Computed values

* BaBiO₃ (Pm3̄m, cubic): DFT (r2SCAN) computed energy band gap 0.00 eV
* Mo2GeSe6 (C2/m): rev-vdW-DF2 volume 21.9 Å³ per atom
* Hf4TiNbN6 (P3m1): PET-OMat-S (machine-learned potential) (remark: without LO-TO splitting) highest Γ-point phonon frequency 540 cm^-1
* Sc₂SiO (R3̄m, rhombohedral): DFT (r2SCAN) formation energy -1.81 eV/atom
* coesite (SiO₂): hybrid DFT (HSE06) lattice parameter along the a axis 7.193 angstrom, lattice parameter b 12.43 angstrom, lattice parameter c 7.178 angstrom, volumetric mass density 2.870 g/cm³, mean distance to the closest neighbouring atom 1.611 angstrom, conventional unit-cell parameter β 119.9 °; vs expt.: a = 7.143, c = 12.36 Å (coesite, 296 K, monoclinic setting with gamma = 120 deg, X-ray diffraction, on the paper's own axes), density = 2270 kg/m³ (α tridymite)
* MoNi₃ (R3̄m, rhombohedral), at the lattice parameters of MoPd₃: HSEsol electronic density of states near the Fermi level (within about 0.2 eV) 0.662 states/eV per atom, near-EF spin polarization -17.51 %, max. atomic spin moment ms 0.968 Bohr magnetons
* WFeRu₆ (P4/mmm, tetragonal): hybrid DFT (HSE06) (remark: not the ground state) electronic density of states near the Fermi level (within about 0.4 eV) 0.680 states/eV per atom, near-EF spin polarization -17.54 %, max. atomic spin moment ms 3.561 Bohr magnetons
* IrNi₈ (I4/mmm, tetragonal): SevenNet-l3i5 (machine-learned potential) (remark: without LO-TO splitting) highest Γ-point phonon frequency 285 cm^-1
* PbCO₃ (Pmmn, orthorhombic), at a pressure of 2 GPa: r²SCAN+rVV10 average electron effective mass 1.38 m_0
* ordered Nb₂W₂.₅Mo₀.₅ (P4/mmm, tetragonal), uniaxial [100] strain of -2.4%: TM electronic density of states near the Fermi level (within about 0.2 eV) 0.524 states/eV per atom
* Pd₃NiAu₂ (P4/mmm, tetragonal), spin polarization neglected: DFT-PBEsol volume 14.6 Å³ per atom
* wurtzite ZnO (P63mc), -1.2% biaxial strain in the (10-10) plane: DFT-PBEsol computed lowest direct band-gap energy E_dir 0.720 eV; vs expt.: unstrained ZnO (wurtzite, P63mc): band gap = 3.44 eV (single crystal, 10 K, photoluminescence)
* CH6BF4N3 (R3m), at 2 GPa: HISS average electron effective mass 1.90 m_0
* ordered In₀.₅Sc₀.₅N (P3m1, trigonal): DFT (LDA) (remark: doubtful) orientationally averaged effective hole mass (harmonic average) 0.899 m_0
* Mo₃PtS₇Te (Pm, monoclinic), uniaxial [100] strain of +2.4%: r²SCAN+D3(BJ) lattice parameter along the a axis 5.785 angstrom, lattice parameter b 3.296 angstrom, lattice parameter c 12.70 angstrom, volumetric mass density 5.753 g/cm³, mean distance to the closest neighbouring atom 2.409 angstrom, shortest Te–neighbor distance in the first coordination shell 2.716 angstrom
* Au2SiSe3 (Cmc21): hybrid DFT (HSE06) (remark: doubtful: it relaxed to a cell whose proportions differ from the given one's by over 8%) formation energy -0.28 eV/atom
* TaWCo3Cu (R3m): DFT (LDA) volume 11.8 Å³ per atom
* Ti₃Ni₄Ge₄ (Immm, orthorhombic), (001) biaxial strain, ε = -1%: PET-OMat-S (machine-learned potential) E(ε) − E(0) 2.544 meV per atom, mean in-plane stress (negative in compression) -2.926 GPa
* HfTiTe4 (P2/c): rVV10 volume 29.7 Å³ per atom
* Li₅SbO₅ (C2/m, monoclinic), at the lattice parameters of Li₅BiO₅: DFT-PBEsol computed lowest direct band-gap energy E_dir 2.882 eV
* Ag2CdGeTe3S (Cm), Cm order with 67% unlike pairs: DFT (LDA) (remark: doubtful: it includes the strain energy of another functional's geometry) energy relative to the P1 ordering with 67% unlike pairs 2.710 meV per atom
* Cu₂GeS₃ (Cm, monoclinic), Cm ordering: hybrid DFT (HSE06) (remark: doubtful: it includes the strain energy of another functional's geometry) formation energy -0.31 eV/atom; vs expt.: Cu2GeS3 (Cc): formation enthalpy = -213.7 kJ/mol (298 K, EMF)
* BaYMn₄P₄ (P4/mmm, tetragonal): DFT-PBEsol electronic density of states near the Fermi level (within about 0.2 eV) 0.777 states/eV per atom, near-EF spin polarization -29.25 %, max. atomic spin moment ms 1.303 Bohr magnetons, MAE per atom (> 0 for easy axis) 0.083 meV per atom, magneto-crystalline anisotropy energy (MAE) per volume (positive values favour an easy axis) 0.839 MJ/m³, orbital moment of the most magnetic element 0.013 Bohr magnetons
* ordered Rb₀.₅K₀.₅C (Cc, monoclinic): PET-OMAD-S (machine-learned potential) Voigt–Reuss–Hill shear modulus 4.89 GPa, Young's modulus (Voigt–Reuss–Hill average) 13.24 GPa, maximum phonon frequency at Γ (simulation cell) 1837 cm^-1, E − E(Pmmn ordering) 21.09 meV per atom, VRH Poisson's ratio 0.353, polycrystalline longitudinal sound velocity 3.068 km/s
* Cd₂SbPO₆ (Cmcm, orthorhombic), at the lattice parameters of Mg₂SbPO₆: hybrid DFT (HSE06) computed lowest direct band-gap energy E_dir 4.441 eV
* Pd₅Ag₂Te (I4mm, tetragonal), uniaxial [001] strain of -1.2%: optB88-vdW electronic density of states near the Fermi level (within about 0.2 eV) 0.455 states/eV per atom
* Ca4PbO5 (I4): DFT-PBEsol (remark: doubtful) orientationally averaged effective hole mass (harmonic average) 0.463 m_0
* TiRuRhTl (F-43m), on the lattice of TiRuRhAl: PET-OMat-S (machine-learned potential) compression modulus 343 GPa
* Fe₅Sn (P3̄m1, trigonal): v2-sregTM net spin moment 1.94 μ_B/atom
* Pd9NiAg2 (P4/mmm), -3% biaxial strain in the (001) plane: WC electronic density of states near the Fermi level (within about 0.4 eV) 1.252 states/eV per atom, near-EF spin polarization -18.80 %
* Ag4Co3IrTe8 (R-3m), -1% biaxial strain in the (0001) plane: DFT-PBEsol volume 24.3 Å³ per atom
* C₁₈H₁₄O₂S₂ (P1̄, triclinic), at a pressure of 2 GPa: rVV10 orientationally averaged effective hole mass (harmonic average) 1.350 m_0